DFT results

When trigonal Bi1 I6 K1 Mg1 (P312) (+1% (0001) biaxial strain) is calculated with DFT (PBEsol), the volume is 43.2 Å³/atom. We ran HSE06 hybrid DFT on hexagonal Y2O3 (P-3m1) and found that its volume is 13.5 Å³/atom. When Y2O3 (Ia-3) is measured, the volume is 15.07 Å³/atom (298 K, diffraction). We ran r2SCAN meta-GGA on orthorhombic Pt1 Ti2 Zr1 (Ama2) and found that its volume is 17.3 Å³/atom. When tetragonal Ag1 Cu1 In5 (I4mm) is calculated with DFT (PBEsol), the volume is 21.3 Å³/atom.